Computed values

* rhombohedral cadmium chloride (CdCl₂) (R-3m): PBE+D3(BJ) (remark: without LO-TO splitting) top zone-centre optical mode 224 cm-1
* Ga3Al2As3Bi2 (R3m), on the lattice of Ga3Al2Sb3Bi2: DFT (PBEsol) D(E) averaged from about 0.2 eV below to about 0.2 eV above EF 0.116 states/eV per atom
* monoclinic InBNBi (Cm): PBE+D3(BJ) enthalpy of formation 0.4 eV per atom
* tetragonal calcium zirconium tin oxide (Ca₂ZrSnO₆) (I4/m), on the lattice of Ca2ZrTiO6: DFT (r2SCAN) calculated Eg 5.2 eV
* LiI (Fm-3m), at 4 GPa: GW (G₀W₀@LDA) calculated Eg 6.0 eV; vs observed: LiI (rock salt, Fm-3m) at ambient pressure: band gap = 6.1 eV (mostly low-temperature values)
* rhombohedral aluminum oxide (Al₂O₃) (R-3), -1.5% biaxial strain in the (0001) plane: DFT (PBE) softest optical mode frequency at q = 0 (negative if unstable) 272.4 cm-1, relative permittivity εr (electronic contribution, averaged over directions) 3.119, polarization-averaged long-wavelength refractive index 1.766, double refraction (ne − no) -0.031; vs observed: unstrained Al2O3 (corundum, R-3c): size of the birefringence = 0.008 (single crystal, visible); unstrained Al2O3 (phase not stated): refractive index = 1.755 (at 1030 nm); unstrained Al2O3 (sapphire, R-3c): electronic permittivity = 3.071 (single crystal, extrapolated from visible refractive index, refractive index dispersion)
* tetragonal yttrium scandium indium nitride (YScInN₃) (I4mm), -1% biaxial strain in the (100) plane: DFT (PBEsol) softest optical mode frequency at q = 0 (negative if unstable) 95.69 cm-1
* tetragonal tin bromide (SnBr₂) (P4₂/mnm): DFT (r2SCAN) average volume per atom 37 Å^3/atom
* monoclinic Ru-Cd-Al compound RuCd₂Al (Pm): MACE-MPA-0 (machine-learned potential) softest optical mode frequency at q = 0 (negative if unstable) 23.65 cm-1
* Mg3CdN2I2 (Cmm2): DFT (r2SCAN) (remark: doubtful: it includes the strain energy of another functional's geometry) enthalpy of formation -0.7 eV per atom
* thortveitite-type In₂Si₂O₇, -1.2% uniaxial strain along [100]: DFT (PBEsol) energy relative to the unstrained structure 1.097 meV atom⁻¹, uniaxial stress (tension positive) -2.265 GPa
* orthorhombic Fe-Co compound Fe₇Co (Pmmm): PET-OMat-S (machine-learned potential) enthalpy of formation 0.1 eV per atom
* α-Cr₂O₃, -2% biaxial strain in the (10-10) plane: DFT (PBEsol) effective mass of electrons 2.01 m₀
* SnSSe, two-dimensional (2D) nanosheet, -1.2% uniaxial strain along a shortest lattice vector: DFT (PBEsol) effective mass of electrons 0.33 m₀
* orthorhombic In₅AsSb₄ (Imm2): DFT (PBE) density 5.380 g cm⁻³, mean distance to the closest neighbouring atom 2.799 Å, unit-cell parameter a 4.643 Å, lattice constant b 23.16 Å, lattice constant c 6.523 Å, mean In-site bond distance (CN = 4) 2.836 Å
* monoclinic hafnium titanium oxide (HfTi₃O₈) (C2/m), +1.5% biaxial strain in the (100) plane: MACE-MPA-0+D3(BJ) (machine-learned potential) average volume per atom 11 Å^3/atom
* Ta3Mo3N4 (P4mm), -0.5% uniaxial strain along [110]: DFT (PBE) average strain perpendicular to the loading direction 0.112 %
* rhombohedral CsLiClBr (R3m), at 0.5 GPa: DFT (PBE) ΔV/V0 -2.988 %
* Pb2TeS (R-3m), +3% biaxial strain in the (0001) plane: DFT (PBE) average volume per atom 32 Å^3/atom
* orthorhombic lanthanum aluminum tantalum oxide (La₂AlTaO₇) (Cmmm): DFT (PBE) hole effective mass (harmonic mean over directions) 1.333 m₀
* monoclinic FeOCl (P2/c), -0.5% uniaxial strain along [100]: rVV10 average volume per atom 16 Å^3/atom; vs observed: unstrained FeOCl (Pmmn): volume = 16.47 Å³/atom (diffraction)
* rhombohedral calcium mercury iodide (CaHgI₃) (R3c): PET-MAD-S 1.6 (machine-learned potential) elastic stiffness c44 6.67 GPa
* rhombohedral AlBAs₂ (R3m): PET-MAD-S 1.6 (machine-learned potential) average volume per atom 18 Å^3/atom
* tetragonal Zn₂SSe (P-4m2), -1.6% biaxial strain in the (001) plane: PW91+SOC calculated Eg 1.5 eV